First-principles data

MS1 run on Lu3RhO [R-3c] finished: mean density of states in a window of roughly ±0.2 eV centred on EF = 0.851 states/eV per atom
PET-OMat-S (machine-learned potential) run on RuSbZr [P31m] finished: bulk elastic modulus = 136 GPa
r²SCAN+rVV10 run on Cr2Fe5Ni [I4/mmm] (remark: doubtful) finished: volume = 11.6 Å^3/atom
DFT (LDA) run on Al3Co5 [P3m1] finished: volume = 11.4 Å^3/atom
r²SCAN+SOC run on Ruddlesden-Popper Ba2O4Zr [I4/mmm] finished: computed Eg (direct) = 3.752 eV
DFT (r2SCAN) run on Ge7Si2Sn3 [Cm], +2% biaxial strain in the (010) plane finished: a = 15.74 angstrom, lattice parameter b = 4.066 angstrom, c lattice constant = 10.08 angstrom, mass density = 4.929 g/cm3, average nearest-neighbor distance ⟨dNN⟩ = 2.514 angstrom, minimum first-shell distance around Ge = 2.435 angstrom
r²SCAN+SOC run on CrGaIr [P3m1] finished: total magnetic moment per atom = 1.07 μ_B/atom
rev-vdW-DF2 run on ordered AgGaSe1.75Te0.25 [P3m1], on the lattice of In4Ga4Se7Te finished: mean density of states in a window of roughly ±0.4 eV centred on EF = 0.702 states/eV per atom
PET-OMAD-S (machine-learned potential) run on β-MgMoO4, -0.75% biaxial strain in the (001) plane finished: strain energy Es = 0.800 meV atom⁻¹, ⟨σ∥⟩ (tension positive) = -1.280 GPa
DFT-PBEsol run on AgCo2Mo4Ni [Pmm2] finished: computed band gap = 0.00 eV
revTPSS run on CaCu2Sn2 [Cmcm] finished: mean density of states in a window of roughly ±0.2 eV centred on EF = 0.336 states/eV per atom
DFT (r2SCAN) run on BaK2O4Pt [I-4m2], +1% biaxial strain in the (001) plane finished: volume = 17.6 Å^3/atom
hybrid DFT (HSE06) run on Br5CsSn2 [I4/mcm], -1.5% uniaxial strain along [110] finished: computed band gap = 3.18 eV; vs measured: unstrained Br5CsSn2 (I4/mcm): optical gap 3.3 eV (powder, diffuse reflectance)
DFT (r2SCAN) run on B2Ga2P3Sb [R3m], +1.5% biaxial strain in the (0001) plane finished: hole effective mass (harmonic mean over directions) = 0.224 m_0, strain energy Es = 5.557 meV atom⁻¹, ⟨σ∥⟩ (tension positive) = 3.338 GPa
rVV10 run on H8N2S2Sn4 [C2/c] finished: hole effective mass (harmonic mean over directions) = 2.114 m_0
SCAN0 run on NiAs-type MgTe [P63/mmc], +1% uniaxial strain along [1-100], other dimensions held finished: computed band gap = 2.43 eV; vs measured: unstrained MgTe (F-43m): band gap 3.6 eV